RbNi4O8 (space group C2/m) by r2SCAN+rVV10 → average volume per atom 14.0 Å^3/atom
YZnInS4 (space group Imma) by r2SCAN+rVV10 → average volume per atom 22.6 Å^3/atom
As (space group I4/mcm) by DFT (PBE) → average volume per atom 21.4 Å^3/atom; vs expt.: As (R-3m): volume 21.52 Å³/atom (299 K, diffraction)
RbMo3Te3 (space group P6_3/m) by r2SCAN+rVV10 → average volume per atom 27.6 Å^3/atom
LaGeAsO6 (space group P312) by DFT (r2SCAN) → average volume per atom 12.3 Å^3/atom
Tc2FeB2 (space group P4/mbm) by DFT (r2SCAN) → average volume per atom 10.1 Å^3/atom
Fe2SbSe4Br (space group I4/m) by r2SCAN+rVV10 → average volume per atom 25.2 Å^3/atom
RhPdAl2 (space group Fm-3m) by DFT (r2SCAN) → average volume per atom 13.7 Å^3/atom
Ti2Cu (space group I4/mcm) by DFT (PBE) → average volume per atom 15.6 Å^3/atom
BiPO4 (space group I4_1/a) by DFT (PBE) → average volume per atom 12.2 Å^3/atom; vs expt.: BiPO4 (P21/m): volume 13.44 Å³/atom (diffraction)
CsCl-type RhIn (space group Pm-3m) by DFT (PBE) → average volume per atom 17.0 Å^3/atom; vs expt.: volume 16.32 Å³/atom (diffraction)
NbNiP2 (space group Pnma) by DFT (PBE) → average volume per atom 13.8 Å^3/atom; vs expt.: volume 13.78 Å³/atom (diffraction)